Calculated properties

[DFT-r2SCAN] ScNi3Cu2 in P213 (remark: the magnetic order is undecided): largest site-resolved magnetic moment = 0.22 Bohr magnetons, spontaneous magnetization = 0.08 T, abs((N_↑ − N_↓)/(N_↑ + N_↓)) at EF = 49 %, lowest energy among non-FM spin configurations, referenced to FM = 3 meV per magnetic atom
[r2SCAN+rVV10] Li2Hg3Cd6SnTe4Se8 in P-4, (111) surface (remark: may be polar): surface energy per unit area = 0.48 J/m^2
[DFT-r2SCAN] Ag2Al2CTa2 in No. 166: E_f = -0.34 eV per atom
[r2SCAN+U] NiMn2O4 in P4122: V/N = 10.6 Å^3/atom [observed: NiMn2O4 (Fd-3m): volume = 10.77 Å³/atom (diffraction)]
[r2SCAN+rVV10] CuAu2TaTe4 in Pma2: net spin moment = 0.00 μ_B/atom
[HSEsol] RbKNaInCl6 in P21: calculated E_gap = 5.26 eV
[r2SCAN+rVV10] GaInMgTe4 in No. 82: calculated E_gap = 1.73 eV
[DFT-r2SCAN] AsSc2Si in No. 141, (110) face: work function φ = 4.04 eV
[DFT-r2SCAN] Nb2IrAl3 in P63/mmc: RMS Fermi velocity vF,rms = 3.18 10⁵ m/s, plasma frequency along the a axis = 2.59 eV, b-axis plasma energy ħω_p = 2.59 eV, Drude plasma frequency for E ∥ c = 3.56 eV
[DFT-r2SCAN] K2O6Ti3 in No. 11: incompressibility = 83 GPa
[r2SCAN+rVV10] BaCs8Ni5Te10 in No. 8, (110) face (remark: from the mean of two faces 0.4 eV apart): ionisation potential from a semi-local functional = 2.88 eV, electron affinity Eea calculated with a semilocal XC functional = 2.12 eV
[DFT-r2SCAN] RaMgSi in P4/nmm: G = 23 GPa, Young's modulus E = 56 GPa
[DFT-r2SCAN] W3Te3Se in R-3, (10-11) surface (remark: on (10−11), nearest to Te): Ea(H2(g) dissociative adsorption, r2SCAN) = 1.73 eV
[DFT-r2SCAN] N2SiZr4 in No. 63, neutral V_{N}, N-rich: formation energy E_f = 3.92 eV
[r2SCAN+rVV10] RbSc4B6O2 in R-3m: density ρ = 4.08 g/cc, energy relative to competing phases = 65 meV per atom, cohesive energy (E_coh) = 6.22 eV per atom, D(EF) = 0.19 per eV per atom
[DFT-r2SCAN] Ba3GeO4 in No. 160: net spin moment = 0.00 μ_B/atom
[r2SCAN+rVV10] CrB-type zirconium cobalt: E_f = -0.21 eV per atom [observed: ZrCo (Pm-3m): formation enthalpy = -71.6 kJ/mol (298 K, direct synthesis calorimetry)]
[DFT-r2SCAN] Sr2FeCrO8 in P-1: G = 28 GPa, Young's modulus E = 73 GPa
[DFT-r2SCAN] O24SiSr8Ti7 in No. 148: net spin moment = 0.00 μ_B/atom
[r2SCAN+rVV10] Cd30Hg4Te in No. 12: G = 10 GPa, Young's modulus E = 29 GPa
[r2SCAN+rVV10] ScAsS in P4/nmm, (001) surface: valence band maximum below the vacuum level = 5.70 eV
[DFT-r2SCAN] NaHf5Zr4Al6C12Bi2 in P-3m1: density ρ = 8.01 g/cc, cohesive energy (E_coh) = 6.47 eV per atom, D(EF) = 0.18 per eV per atom
[DFT-r2SCAN] KSrIrTaO6 in F-43m: net spin moment = 0.10 μ_B/atom
[r2SCAN+rVV10] Al3P2Sb in No. 119, (116) face: valence band maximum below the vacuum level = 5.43 eV